Computed values

formula & space group & case & experiment & theory & remark & result \\
\hline
SiGe & P63/mmc & - & - & GFN1-xTB (tight binding) & - & density of states within about 0.2 eV of the Fermi level 0.496 states/eV per atom; mean Fermi velocity 6.301 10⁵ m/s; energy relative to the I-4m2 structure 377.6 meV/atom \\
orthorhombic PtNiSi$_{2}$ & Pmn2$_{1}$ & +0.5% uniaxial strain along [010] & - & SevenNet-0 (machine-learned potential) & - & energy relative to the unstrained cell 0.099 meV/atom; uniaxial stress, positive in tension 0.456 GPa \\
GaAs & - & - & volume 22.59 Å³/atom (diffraction) & WC & - & volume 23.0 Å³ per atom \\
tetragonal Zr$_{2}$GaBiTe$_{2}$ & P$\bar{4}$m2 & - & - & PBEsol & doubtful & density of states within about 0.2 eV of the Fermi level 0.217 states/eV per atom \\